2H-LiNbS2 (P63/mmc), at 12 GPa by PBE0@PBE -> theoretical minimum direct band gap 2.798 eV
GeC (R-3m) by PBE+D3(BJ) -> theoretical minimum direct band gap 1.581 eV
K2MgI4 (I4/mmm) by HSE06@PBE -> theoretical minimum direct band gap 3.819 eV
ZnCa₂N₂ (I4/mmm) by GW (G₀W₀@PBE) -> theoretical minimum direct band gap 1.972 eV [observed: smallest direct gap 1.9 eV (crystalline ZnCa2N2, powder)]
half-Heusler HfNiSn (F-43m) by GW (G₀W₀@PBE) -> theoretical minimum direct band gap 1.855 eV
layered LiRhO2 (R-3m) by HSE06@PBE -> theoretical minimum direct band gap 3.257 eV
zinc-blende CdTe (F-43m), +1% biaxial strain in the (001) plane, other dimensions held by HSE06@PBE -> theoretical minimum direct band gap 1.353 eV [observed: unstrained CdTe (cubic, F-43m): band gap 1.44 eV (direct)]
zinc-blende InP (F-43m), +2.4% uniaxial strain along [110], other dimensions held by HSE06@PBE -> theoretical minimum direct band gap 1.132 eV [observed: unstrained InP (F-43m): band gap 1.35 eV (300 K)]
monoclinic Ga₂S₃ by HSE06@PBE -> theoretical minimum direct band gap 2.945 eV [observed: band gap 2.8 eV]
cubic CdS (F4̄3m) by r2SCANh -> theoretical minimum direct band gap 2.187 eV [observed: band gap 2.42 eV (sphalerite, 298 K)]
AlBN2 (R3m), -3% biaxial strain in the (11-20) plane, other dimensions held by PBE0@PBE -> theoretical minimum direct band gap 6.009 eV
Li2O (Fm-3m), -1.2% biaxial strain in the (111) plane by GW (G₀W₀@PBEsol) -> theoretical minimum direct band gap 7.999 eV
RbYS2 (R-3m), +1.6% biaxial strain in the (0001) plane by HSE06@PBE -> theoretical minimum direct band gap 4.045 eV
ScInN₂ (P4̄m2), lattice fixed to that of InGaN₂ by MS2 -> theoretical minimum direct band gap 2.267 eV
cubic Li₃Sb, under uniaxial strain of +1.6% in the [110] direction, other dimensions fixed by PBEsol+D3 -> theoretical minimum direct band gap 2.429 eV [observed: Li3Sb (Fm-3m): smallest direct gap 3.1 eV (film, optical)]
spinel Mg₂SiO₄, -0.8% biaxial strain parallel to (001) by HSE06@PBE -> theoretical minimum direct band gap 7.047 eV [observed: unstrained Mg2SiO4 (forsterite, Pnma): band gap 8.8 eV (298 K, approximate value)]
NaCl-type LiI, -1.5% biaxial strain parallel to (001) by HSE06@PBE -> theoretical minimum direct band gap 5.514 eV [observed: unstrained LiI (Fm-3m): band gap 5.9 eV]
InI (Cmcm), at 4 GPa by PBE0 -> theoretical minimum direct band gap 1.527 eV
tetragonal GeS2 (I-42d) by HSE06@PBE -> theoretical minimum direct band gap 3.736 eV
AlGaN₂ (P3m1), under biaxial strain of +2% in the (112̄0) plane, other dimensions fixed by r2SCAN -> theoretical minimum direct band gap 2.982 eV
zinc-blende AlP by PBE+D3 -> theoretical minimum direct band gap 3.251 eV [observed: smallest direct gap 3.56 eV (300 K)]
K3IO (Pm-3m) by HSE06@PBE -> theoretical minimum direct band gap 2.590 eV
cubic FeVSb, at 2 GPa by LDA (VWN) -> theoretical minimum direct band gap 0.964 eV
AlBaGeH (P3m1), under uniaxial strain of +0.8% in the [0001] direction by PBE -> theoretical minimum direct band gap 1.177 eV